With DFT-HSE06, we obtain for Li5CuF6 (space group C2/m) a magnetic moment of 0.00 μ_B/atom. With DFT-PBE, we obtain for TaOsGe (space group Pnma) a theoretical energy gap of 0.00 eV. With DFT-r2SCAN, we obtain for La3B2N4 (space group Immm) a shear modulus G of 79 GPa and an elastic modulus (E) of 200 GPa. Calculations on KVMo2O8 (space group P-3m1) with r²SCAN+rVV10 yield a volume per atom of 15.8 A^3/atom. Calculations on Zn2Mn7S9 (space group P3m1) with DFT-r2SCAN yield a volume per atom of 20.9 A^3/atom. With DFT-HSE06, we obtain for CsBe3SeI5 (space group P21) a theoretical energy gap of 4.38 eV. With DFT-HSE06, we obtain for NaCaSb (space group P-62m) a theoretical smallest direct gap of 1.49 eV. Calculations on CrSbO4 (chromium antimonate) (space group I41md) with DFT-PBE yield a volume per atom of 11.2 A^3/atom. Calculations on KN3 (space group C2/m) with PBEsol, harmonic yield a lowest zone-centre optic phonon wavenumber calculated with PBEsol (negative when imaginary) of 83 1/cm, an ω_max(Γ) (PBEsol, no NAC) of 2141 1/cm, a minimum phonon wavenumber over wave vectors that double the unit cell (DFT-PBEsol, negative when imaginary) of -14 1/cm and a PBEsol highest phonon frequency ω_max of 2216 1/cm. Experiment gives KN3 (I4/mcm) a highest zone-centre phonon of 2002 cm⁻¹ (infrared). With DFT-r2SCAN, we obtain for KYMgCl6 (space group P312) an E_f of -2.42 eV per atom. Calculations on Lu2OsCl2 (space group R-3m) with r²SCAN+rVV10 yield an E_f of -1.34 eV per atom. With HSEsol, we obtain for AgI (space group P3m1) a theoretical energy gap of 1.43 eV. In the lab, AgI (phase not stated) shows a band gap of 2.8 eV (298 K).